Simulation summary

According to DFT-LDA, the (100) surface of Cu2SiSe3 in Cmc21 (11.5 Å film) has a calculated band gap of 1.13 eV.
According to GGA-PBEsol, a neutral Y-on-Al antisite in YAlN2 in P-4m2 (32-atom cell, from the pure elements) has a defect formation energy of -0.75 eV.
At the r2SCAN+D4 level, a neutral vacant Ga site (Va_{Ga}) (site 1 of 3) in gallium(II) sulfide (GaS) in No. 12 (36-atom simulation cell, S-rich chemical potentials) shows a defect formation energy of 1.87 eV.
According to HSE, a neutral vacant O site (Va_{O}) (3-fold site) in MgRh₂BiO₆ in No. 146 (40-site supercell) (remark: doubtful: the average over energy may be far from the value at the Fermi level itself, and can even change the other way) has a density of states within about 0.4 eV of the Fermi level of 0.206 states/eV per atom.
At the r²SCAN level, Ti₃Cu in No. 123 shows a volume of 15.7 Å³ per atom. In experiments on it, the volume is 15.53 Å³/atom (diffraction).
According to HISS, Y₃Cu₄Zn₂ in No. 12 has a density of states within about 0.2 eV of the Fermi level of 0.585 states/eV per atom.
At the B3LYP level, S substituting for Te (S_{Te}) (site 2 of 2) in ordered CdSe₀.₂Te₀.₈ in No. 8 (1 out of 12) shows a calculated widest gap near the Fermi level of 1.580 eV and a calculated gap between filled and empty levels of 1.580 eV. When undoped CdSe0.2Te0.8 (alloy, F-43m) is measured, the band gap is 1.43 eV (photoluminescence).
According to PBEsol+DMFT, VMn2Zn in P4/mmm has a largest lasting moment of a d shell in the paramagnet of 2.238 μB and a largest instantaneous moment of a d shell of 2.883 μB.
According to MS-PBEl, the (100) surface of OsTe2 in Pnnm (15.8 Å film) has a calculated band gap of 0.00 eV.
According to v2-sregTM, Heusler YAu₂In in No. 225 has a density of states within about 0.2 eV of the Fermi level of 0.416 states/eV per atom and a mean Fermi velocity of 8.395 10⁵ m/s.
At the r²SCAN level, Fe₂CoNi₃ in No. 164 shows a net moment of 1.55 μB per atom.
According to GGA-PBEsol, W substituting for Nb (W_{Nb}) (next to 8 Nb) in Nb₉Mo₇ in No. 221 (1 out of 18) has a density of states within about 0.4 eV of the Fermi level of 0.686 states/eV per atom.
According to GGA-PBEsol, Hg₂ZnCd₃S₂Se₄ in No. 1 (remark: doubtful: it relaxed to a cell whose proportions differ from the given one's by over 8%) has a shear modulus (Hill average) of 17.36 GPa, a Young's modulus (Hill average) of 47.24 GPa, a highest zone-centre vibration of the computed cell of 284.5 cm⁻¹, an energy of mixing from HgZn2SSe2 and HgCd2SSe2 in the Cm structure of 2.384 meV/atom, a Poisson's ratio (Hill average) of 0.361 and a longitudinal speed of sound in a polycrystal of 3.563 km/s.
According to rVV10, a freestanding sheet of Sb₂AsSe₂ in No. 12 (1L nanosheet) has an electron affinity of 3.80 eV.
According to HSE, a neutral vacant Ni site (Va_{Ni}) in nickel carbodiimide (NiCN₂) in No. 63 (32-site supercell) (remark: doubtful) has a net spin moment of the cell of 0.000 μB.
At the vdW-DF-cx level, a neutral Ge vacancy (site 1 of 2) in GeC in P2/m (32-atom cell) shows a calculated gap between filled and empty levels of 0.154 eV.
According to rev-vdW-DF2, C₂HO₂ in No. 11 has a calculated widest gap near the Fermi level of 2.713 eV and a calculated gap between filled and empty levels of 2.713 eV.
At the r²SCAN level, the (100) Pt₂Au₃Ag₂ surface in No. 12 (film 9.5 angstroms in thickness) shows a work function of 5.24 eV.
According to r²SCAN, Ca substituting for Zr in monoclinic ZrO2 in P21/c (1 in 8) has a lattice constant a of 5.288 Å, a lattice constant b of 5.236 Å, a lattice constant c of 5.298 Å, a mean distance from the doped site to its 7 nearest neighbours of 2.339 Å and a change in volume per atom of 2.175 %.
According to HSEsol, the (010) Y₂Rh₂Zn surface in No. 15 (film 10.6 angstroms in thickness) has a density of states within about 0.2 eV of the Fermi level of 0.452 states/eV per atom.
According to PET-MAD-S 1.6 (machine-learned potential), a neutral vacant Pd site (Va_{Pd}) in Y₂Pd₂Al in No. 127 (30-atom supercell, elemental reference states) has a defect formation energy of 1.66 eV.
At the HSE level, a neutral Sc antisite on the Pt site (Sc_{Pt}) (next to 1 Al, 5 Ga and 3 Sc) in Sc₂Pt₂Ga₃Al in No. 8 (32-site supercell) shows a density of states within about 0.4 eV of the Fermi level of 0.331 states/eV per atom.
According to MACE-MPA-0 (machine-learned potential), Mg3SiO in Imma (remark: doubtful) has an energy of formation of -1.03 eV per atom.
According to r2SCAN+rVV10, the (001) antiferroelectric potassium cyanide surface (film 21.1 angstroms in thickness) has a calculated smallest direct gap of 5.333 eV.
At the r²SCAN level, Ta substituting for Nb (Ta_{Nb}) in Hf₃NbMo₂N₆ in No. 146 (1 out of 4) shows a substitution energy of 0.07 eV.
According to r2SCAN+D3(BJ), a freestanding sheet of HfPtS₄ in No. 12 (2L) has an ionization potential of 6.33 eV.
According to GGA-PBEsol, UCr₆P₄ in No. 187 has a density of states within about 0.4 eV of the Fermi level of 1.188 states/eV per atom.
According to GGA-PBEsol, a freestanding sheet of Hf₂Pt₂S₃Se₅ (remark: doubtful) has an ionization potential of 5.45 eV.
At the v2-sregTM level, a neutral vacant Ir site (Va_{Ir}) in BaCaIr₂N₂ in No. 115 (24-site supercell) shows a density of states within about 0.4 eV of the Fermi level of 0.265 states/eV per atom.
According to HSE, a neutral Zr antisite on the Zn site (Zr_{Zn}) in ZrMoZn₄ in No. 216 (24-atom supercell, elemental reference states) (remark: doubtful: it includes the strain energy of another functional's geometry) has a defect formation energy of 1.43 eV.
According to HSE, a neutral vacant O site (Va_{O}) (site 3 of 4) in ordered Mg₀.₈₇₅Zn₀.₁₂₅O in No. 123 (32-site supercell) has a calculated widest gap near the Fermi level of 2.717 eV and a calculated gap between filled and empty levels of 2.717 eV.
At the DFT-LDA level, La substituting for Sr (La_{Sr}) in Sr₂TiTaO₆ in No. 225 (1 out of 8) (remark: doubtful: it includes the strain energy of another functional's geometry) shows a substitution energy of 0.07 eV.